Simulation summary

CoPdCu2N (space group P4/mmm), -3% biaxial strain in the (001) plane by PBEsol → volume 10.6 Å³/atom
CdCo3Ge2 (space group P6/mmm) by PBEsol → volume 14.2 Å³/atom
Ag₂MgSiTe₄ (space group No. 121), ε_biax = -2% in the (100) plane by PBEsol → volume 30.0 Å³/atom
Cu3Au-type CdPt₃, ε_biax = -1.6% in the (001) plane by r2SCAN → volume 15.9 Å³/atom
stannite-type SnZnAg₂S₄, ε_biax = -0.5% in the (110) plane by vdW-DF3-opt1 → volume 22.4 Å³/atom
CuAuCaSi₂ (space group No. 22) by r2SCAN+D3(BJ) → volume 17.1 Å³/atom
Hf₂SiP₃ (space group No. 115) by rev-vdW-DF2 → volume 16.5 Å³/atom
TaF₄ (space group No. 139) by rVV10 (remark: doubtful: it relaxed to a cell whose proportions differ from the given one's by over 8%) → volume 13.2 Å³/atom
Zn₃CaMgO₅ (space group No. 44) by SevenNet-l3i5 (machine-learned potential) → volume 13.3 Å³/atom
RbScO2 (space group I-42d) by HSE06 → volume 19.3 Å³/atom [lab value: RbScO2 (P63/mmc): volume = 14.63 Å³/atom (diffraction)]
RbInC2O6 (space group R-3) by HSE06 → volume 14.3 Å³/atom
Ga₂La (space group No. 191) by r2SCAN+SOC → volume 23.9 Å³/atom [lab value: volume = 23.79 Å³/atom (diffraction)]
B2 VRu (space group Pm-3m) by r2SCAN → volume 13.4 Å³/atom [lab value: volume = 13.37 Å³/atom (diffraction)]
Pt₂YLa (space group No. 38) by r2SCAN+SOC → volume 23.6 Å³/atom
RbIBr₂ (space group No. 194) by HSE06 → volume 55.7 Å³/atom
Zn₂Ag₃Ca (space group No. 65) by vdW-DF2 → volume 21.9 Å³/atom